Computed values

compound & space group & case & functional & remark & result & expt. \\
\hline
InN7Sc4Y2 & I4mm, No. 107 & - & DFT (PBEsol) & - & lowest ω_opt(Γ) (< 0 if imaginary) 85.44 cm-1 & - \\
Hf2GeTiO8 & P-4m2 & - & DFT (PBE) & doubtful: it includes the strain energy of another functional's geometry & enthalpy of formation -2.72 eV/atom & - \\
rock-salt YAs & Fm-3m & at 3 GPa & DFT (PBEsol) & without LO-TO splitting & maximum zone-center phonon frequency (no LO-TO splitting) 204 cm-1 & - \\
Ba3HfO9Pb2 & P4/mmm, No. 123 & - & DFT (PBEsol) & - & DOS within ~0.4 eV of E_F 0.320 states/eV per atom & - \\
Pb3ZrSn2O9 & Amm2 & - & SevenNet-l3i5 (machine-learned potential) & - & lowest ω_opt(Γ) (< 0 if imaginary) -47.56 cm-1 & - \\
ordered Al0.75Ga0.25N & Pm-3m, No. 221 & biaxial ε_∥ = +2.25%, (001) plane & DFT (LDA) & - & calculated minimum direct energy gap 1.531 eV & Al0.75Ga0.25N (alloy, wurtzite, P63mc): band gap 5.25 eV (film, 300 K, deep-UV photoluminescence) \\
Cd3Pd & Pm-3m, No. 221 & - & DFT (PBEsol) & - & mass density 10.19 g/cc; mean NN distance 2.946 angstrom; lattice parameter along the a axis 4.166 angstrom; ⟨d_NN⟩ (Pd site, 12-fold coordination) 2.946 angstrom & - \\
HfN & P63/mmc, No. 194 & uniaxial strain ∥ [0001]: +3.6% & DFT (PBEsol) & - & cell volume per atom 11.6 Å3/atom & unstrained HfN (Fm-3m): volume 11.53 Å³/atom (diffraction) \\
Hg3SeTe5Zn3 & P3m1, No. 156 & biaxial ε_∥ = +0.5%, (0001) plane & DFT (r2SCAN) & - & out-of-plane strain ε_⊥ for the (0001) orientation -0.323 % & - \\
Ge2O6Ti & C222, No. 21 & - & MACE-MPA-0 (machine-learned potential) & - & enthalpy of formation -2.24 eV/atom & - \\
FeNa3O4 & Pmn21, No. 31 & biaxial ε_∥ = -0.8%, (001) plane & DFT (LDA) & - & cell volume per atom 11.8 Å3/atom & - \\
O9Pb3TiZr2 & Pm, No. 6 & biaxial ε_∥ = +1.6%, (010) plane & DFT (r2SCAN) & - & cell volume per atom 14.4 Å3/atom & - \\
TaNbCN & R3m & - & PET-OMAD-S (machine-learned potential) & - & enthalpy of formation -0.98 eV/atom & - \\
CuO & P42/mmc & - & DFT (PBEsol) & - & bulk modulus K 164 GPa & - \\
Fe9Ni & P-6m2, No. 187 & - & MACE-MPA-0 (machine-learned potential) & - & bulk modulus K 68 GPa & - \\
Rb2CaH2Cl2 & P4/mmm & - & r2SCAN+D3(BJ) & doubtful & harmonic average of the effective mass of holes over crystal directions 2.088 m0 & - \\
tetradymite-type Sb2SeTe2 & - & uniaxial strain ∥ [0001]: +2.4% & PET-MAD-S 1.6+D3(BJ) (machine-learned potential) & - & lowest ω_opt(Γ) (< 0 if imaginary) 43.19 cm-1 & - \\
ordered Ba0.5Sr0.5HfO3 & R3m, No. 160 & - & MACE-MPA-0+D3(BJ) (machine-learned potential) & doubtful & lowest ω_opt(Γ) (< 0 if imaginary) -126.6 cm-1 & - \\
ordered VGe0.25Sn0.75 & Cm, No. 8 & - & DFT (r2SCAN) & - & enthalpy of formation 0.32 eV/atom & - \\
wurtzite MgO & P63mc & -2.4% uniaxial strain along [1-100] & MACE-MPA-0+D3(BJ) (machine-learned potential) & - & lowest ω_opt(Γ) (< 0 if imaginary) 169.5 cm-1 & - \\
ordered Hg0.25Mg0.75S0.5Te0.5 & P3m1, No. 156 & - & PET-OMat-S (machine-learned potential) & - & stiffness matrix element C44 10.95 GPa & - \\
ordered Ga0.375Al0.625N & Pm, No. 6 & - & DFT (PBEsol) & - & lattice parameter along the a axis 5.431 angstrom; unit cell dimension b 3.139 angstrom; lattice parameter c 10.14 angstrom; mass density 4.381 g/cc; mean NN distance 1.901 angstrom; conventional unit-cell parameter β 90.02 ° & - \\
CdS2Sn4Te3 & I4mm, No. 107 & under 1 GPa pressure & DFT (r2SCAN) & - & cell volume per atom 28.4 Å3/atom & - \\
CO8Si2Sn & Pmmm, No. 47 & - & DFT (PBE) & - & electron effective mass m* 0.26 m0 & - \\
Al2PAs & Cm & on the lattice of Ga2PAs & DFT (PBEsol) & - & mean NN distance 2.380 angstrom; ⟨d_NN⟩ (Al site, 4-fold coordination) 2.402 angstrom & - \\
Se2TaTe2W & P-6m2, No. 187 & ε = -3% along [1-100], all other strain components zero & rev-vdW-DF2 & - & DOS within ~0.2 eV of E_F 0.550 states/eV per atom; strain energy per atom 9.887 meV atom⁻¹; σ (uniaxial, tension positive) -4.339 GPa & - \\
CsCl-type AuZn & - & - & DFT (LDA) & - & stiffness matrix element C44 59.54 GPa; ν (Hill average) 0.423 & C44 66.6 GPa (single crystal, 0 K, resonant ultrasound spectroscopy) \\
WMo3SSe7 & - & sheet, -2% biaxial strain in its plane & DFT (r2SCAN) & doubtful & electron effective mass m* 0.63 m0 & - \\
HfSi4Ta3 & Pm, No. 6 & - & PET-MAD-S 1.6 (machine-learned potential) & - & cell volume per atom 15.4 Å3/atom & - \\
Hf5CrN6 & P4/mmm & - & DFT (PBEsol) & - & calculated bandgap 0.00 eV & - \\
InLiTe2 & P-4m2, No. 115 & - & DFT (PBE) & - & lowest ω_opt(Γ) (< 0 if imaginary) 44.47 cm-1 & - \\
Ag2S & Cmcm, No. 63 & uniaxial strain ∥ [100]: +3% & DFT (PBEsol) & - & distance from silver to the furthest atom in its first coordination sphere 2.644 angstrom; mean transverse normal strain -2.068 % & - \\